First-principles data

Calculations on AlLa<sub>2</sub>Rh<sub>2</sub> (Immm, orthorhombic) with DFT (r2SCAN) yield a mean atomic volume of 22 Å^3/atom.

Experimentally, Cs3Ba4(CO3)3F5 (P63mc) has a volume of 18.22 Å³/atom (293 K, diffraction). Calculations on Cs3Ba4(CO3)3F5 (P63mc) with DFT (r2SCAN) yield a mean atomic volume of 18 Å^3/atom.

Calculations on Cs2Ca2InCl7 (I4/mmm) with r²SCAN+rVV10 yield a mean atomic volume of 32 Å^3/atom.

With DFT (r2SCAN), we obtain for TlPdIO6 (P312) a mean atomic volume of 16 Å^3/atom.

With r²SCAN+rVV10, we obtain for MnRbSe<sub>3</sub>Y (Cmcm, orthorhombic) a mean atomic volume of 29 Å^3/atom.

Calculations on Co<sub>2</sub>Ga<sub>2</sub>La (Fmmm, orthorhombic) with DFT (r2SCAN) yield a mean atomic volume of 17 Å^3/atom.

With r²SCAN+rVV10, we obtain for RbSrCl3 (Pm-3m) a mean atomic volume of 35 Å^3/atom.

When AsS (P21/c) is measured, the volume is 24.90 Å³/atom (296 K, diffraction). Calculations on AsS (arsenic monosulfide) (Pbcn, orthorhombic) with r²SCAN+rVV10 yield a mean atomic volume of 22 Å^3/atom.

With r²SCAN+rVV10, we obtain for Al<sub>2</sub>Br<sub>8</sub>GaRb (R-3, rhombohedral) a mean atomic volume of 33 Å^3/atom.

Calculations on CoFeIr<sub>3</sub> (R3m, rhombohedral) with DFT (r2SCAN) yield a mean atomic volume of 13 Å^3/atom.

With DFT (r2SCAN), we obtain for Ba2Co5P4 (C2/m) a mean atomic volume of 17 Å^3/atom.

With DFT (r2SCAN), we obtain for YScAg2 (P4/mmm) a mean atomic volume of 22 Å^3/atom.

Calculations on AlBa<sub>2</sub>F<sub>9</sub>Zn (Pnma, orthorhombic) with DFT (r2SCAN) yield a mean atomic volume of 14 Å^3/atom.

Calculations on Br<sub>6</sub>NaRbTe (P312, trigonal) with r²SCAN+rVV10 yield a mean atomic volume of 37 Å^3/atom.

With DFT (r2SCAN), we obtain for Ta2NiRh (P4mm) a mean atomic volume of 15 Å^3/atom.

With r²SCAN+rVV10, we obtain for RbCu2P2S6 (P-1) a mean atomic volume of 25 Å^3/atom.

With DFT (r2SCAN), we obtain for NNa<sub>5</sub>O<sub>4</sub>W (Cmc2<sub>1</sub>, orthorhombic) a mean atomic volume of 14 Å^3/atom.

With r²SCAN+rVV10, we obtain for GeTe<sub>3</sub>Y<sub>4</sub> (I4/mmm, tetragonal) a mean atomic volume of 28 Å^3/atom.

Calculations on FeRh<sub>9</sub>Ti<sub>2</sub> (P4/mmm, tetragonal) with DFT (r2SCAN) yield a mean atomic volume of 14 Å^3/atom.

Calculations on As<sub>2</sub>Cl<sub>2</sub>Cs<sub>5</sub> (Cmce, orthorhombic) with r²SCAN+rVV10 yield a mean atomic volume of 40 Å^3/atom.

Calculations on CsCuF<sub>5</sub>Pd (Imma, orthorhombic) with r²SCAN+U yield a mean atomic volume of 17 Å^3/atom.

With DFT (r2SCAN), we obtain for AuLa<sub>2</sub> (C2/m, monoclinic) a mean atomic volume of 31 Å^3/atom.

Calculations on Sc2IrPt3Ge4 (P-4m2) with DFT (r2SCAN) yield a mean atomic volume of 17 Å^3/atom.

Calculations on Ag<sub>3</sub>Mg<sub>3</sub>Sn (P6<sub>3</sub>/m, hexagonal) with DFT (r2SCAN) yield a mean atomic volume of 20 Å^3/atom.